In2Sn2O7 (C2/m), at 6 GPa / rSCAN / hole mass (harmonic mean over directions) 2.211 m_e
AlH3 (R-3c), at 4.5 GPa / r2SCAN meta-GGA / volume 7.5 Å³/atom; vs measured: AlH3 (Pnnm) at ambient pressure: volume = 9.52 Å³/atom (293 K, diffraction)
monoclinic ordered Ge$_{0.125}$Si$_{0.875}$ (Pm) / r2SCAN meta-GGA (remark: without LO-TO splitting) / top optical phonon 507 cm-1
monoclinic ordered Ga$_{1.5}$Al$_{0.5}$O$_3$ (Cm), under 4 GPa pressure / DFT (PBE) / volume 10.5 Å³/atom
SrPbBr4 (P4/nmm) / rev-vdW-DF2 / calculated smallest direct gap 2.684 eV
MgGeN2 (R3m) / MACE-MPA-0 (machine-learned potential) / shear modulus (Hill average) 64.12 GPa / Young's modulus (Hill average) 163.9 GPa / elastic constant C11 238.6 GPa / elastic constant C12 75.78 GPa / elastic constant C13 50.35 GPa / elastic constant C33 277.6 GPa
Cd2SnMgO4 (Pmm2), +1.6% biaxial strain in the (001) plane / DFT (PBE) / calculated band gap 1.00 eV
Sc2GaAlO6 (R3), +3% biaxial strain in the (0001) plane / DFT-LDA / hole mass (harmonic mean over directions) 1.064 m_e
tetragonal Se$_2$Sr (I4/mcm), at the lattice parameters of SrS$_2$ / DFT (PBEsol) / elastic constant C33 114.8 GPa / elastic constant C44 38.29 GPa / Poisson's ratio (Hill average) 0.315 / longitudinal speed of sound in a polycrystal 4.793 km/s / transverse speed of sound in a polycrystal 2.490 km/s / elastic Debye temperature 291.2 K
orthorhombic Al$_2$GaP$_3$ (Imm2) / DFT (PBE) / volume 20.9 Å³/atom
orthorhombic Ag$_2$AuI$_3$ (Cmcm) / SevenNet-0 (machine-learned potential) (remark: doubtful: it relaxed to a cell whose proportions differ from the given one's by over 8%) / energy of formation -0.24 eV/atom
monoclinic ordered MnSe$_{0.5}$Te$_{0.5}$ (P2/m), uniaxially strained by -1.5% along [001] / DFT (PBE) / net moment 0.00 μB/atom